We ran BEEF-vdW on LaRh3B2 (P6/mmm) and found that its mean atomic volume is 14.0 Å^3/atom. Experiment gives LaRh3B2 (P6/mmm) a volume of 13.63 Å³/atom (diffraction). We ran PBEsol on La$_{2}$NiAu$_{2}$ (C2/m, monoclinic) and found that its mean atomic volume is 23.3 Å^3/atom. We ran PBEsol on Ru$_{5}$Ni$_{5}$IrCo (Imm2, orthorhombic) and found that its mean atomic volume is 12.0 Å^3/atom. When M'-YTaO4 (P2/c) is calculated with r2SCAN, the mean atomic volume is 12.3 Å^3/atom. When it is measured, the volume is 12.25 Å³/atom (diffraction). When CuAgAu$_{2}$Ga$_{4}$O$_{8}$ (C2/m, monoclinic) is calculated with MACE-MPA-0 (machine-learned potential), the mean atomic volume is 12.3 Å^3/atom. When Li$_{2}$PdBr$_{6}$ (P$\bar{3}$1m, trigonal) is calculated with r²SCAN+D3(BJ), the mean atomic volume is 25.3 Å^3/atom. When Hf$_{2}$MoIn (P4/mmm, tetragonal) is calculated with PBEsol, the mean atomic volume is 19.4 Å^3/atom. When TaMoW$_{2}$B$_{2}$ (Cmmm, orthorhombic) is calculated with r2SCAN, the mean atomic volume is 12.6 Å^3/atom. When ordered PbSe$_{0.5}$Te$_{0.5}$ (C2/m, monoclinic) is calculated with PET-OMAD-S (machine-learned potential), the mean atomic volume is 30.9 Å^3/atom. When Cd3HgZnS5 (R3m) is calculated with r2SCAN, the mean atomic volume is 24.3 Å^3/atom. We ran PET-OMAD-S (machine-learned potential) on ordered Cd$_{0.5}$Hg$_{0.5}$Te (Pnma, orthorhombic) and found that its mean atomic volume is 40.4 Å^3/atom. When SrBaLi2P2 (C2/m) is calculated with SevenNet-0 (machine-learned potential), the mean atomic volume is 24.0 Å^3/atom. We ran PET-OMat-S (machine-learned potential) on YAlN$_{2}$ (Pna2$_{1}$, orthorhombic) and found that its mean atomic volume is 13.9 Å^3/atom. We ran HSE06 on Cu$_{2}$HgSiTe$_{4}$ (Pmn2$_{1}$, orthorhombic) and found that its mean atomic volume is 28.2 Å^3/atom. We ran CHGNet 0.3.0 (machine-learned potential) on CaMg$_{2}$AsSb (P3m1, trigonal) and found that its mean atomic volume is 26.4 Å^3/atom. When Mg2Pb2TeSSe2 (P-1, triclinic) is calculated with HSE06, the mean atomic volume is 25.5 Å^3/atom.